Q: What does HSE06 hybrid DFT give for BaTi2N3 [Immm]?
A: The Debye temperature Θ$_D$ from the average sound velocity is 564.5 K.

Task: estimate the DFT (PBEsol) result for Fr2PbCl4 [I4/mmm].
Answer: Debye temperature Θ$_D$ from the average sound velocity 117.4 K

Measurements on TiPd2Sn (I4/mmm) find a Debye temperature of 237 K (polycrystal, calorimetric, low-temperature specific heat).
Q: What does r2SCAN meta-GGA give for TiPd2Sn [I4/mmm]?
A: The Debye temperature Θ$_D$ from the average sound velocity is 226.3 K.

Q: What does HSE06 hybrid DFT give for Pd5Sn [C2]?
A: The Debye temperature Θ$_D$ from the average sound velocity is 261.8 K.

Task: estimate the HSE06 hybrid DFT result for Sc$_2$InO [R-3m].
Answer: Debye temperature Θ$_D$ from the average sound velocity 476.5 K

Q: What does DFT (PBEsol) give for CdLaAg$_2$ [R-3m]?
A: The Debye temperature Θ$_D$ from the average sound velocity is 184.6 K.

Q: What does DFT (PBEsol) give for NaRhS$_2$ [R-3m]?
A: The Debye temperature Θ$_D$ from the average sound velocity is 361.8 K.

Q: What does DFT (PBEsol) give for AuNi$_2$Zn [I-4m2]?
A: The Debye temperature Θ$_D$ from the average sound velocity is 305.9 K.

Q: What does MACE-MPA-0 (machine-learned potential) give for Ca$_2$SiO$_4$ [P2$_1$/m]?
A: The Debye temperature Θ$_D$ from the average sound velocity is 500.8 K.

Task: estimate the r2SCAN meta-GGA result for BeGeN$_2$ [I-42d].
Answer: Debye temperature Θ$_D$ from the average sound velocity 874.2 K

Q: What does SevenNet-0+D3(BJ) (machine-learned potential) give for GaTaO$_4$ [C2/m]?
A: The Debye temperature Θ$_D$ from the average sound velocity is 421.6 K.

Q: What does DFT (PBEsol) give for Sc$_2$TaC$_2$ [C2/c]?
A: The Debye temperature Θ$_D$ from the average sound velocity is 547.6 K.